Task: estimate the PET-MAD-S 1.6 (machine-learned potential) result for AgHgIn6 (P-6m2) (-1.5% (0001) biaxial strain, out-of-plane dimension fixed) (remark: doubtful: it relaxed to a cell whose proportions differ from the given one's by over 8%).
Answer: energy difference ΔE with respect to the unstrained lattice 3.509 meV/atom and average in-plane stress (tensile positive) -1.641 GPa

Task: estimate the HSE06@PBE result for Mg5ZnO6 (P2/m).
Answer: calculated Eg (direct) 5.778 eV

Task: estimate the PBEsol result for NbW2CN2 (P-6m2) (under uniaxial strain of +2.4% in the [0001] direction, other dimensions fixed).
Answer: N(E) within ~0.2 eV of EF 0.307 states/eV per atom

Task: estimate the HSEsol result for alpha-PbF2 (Pnma).
Answer: calculated electronic band gap 5.5 eV
Experimentally, PbF2 (Fm-3m) has a band gap of 5.84 eV (298 K, reflectance).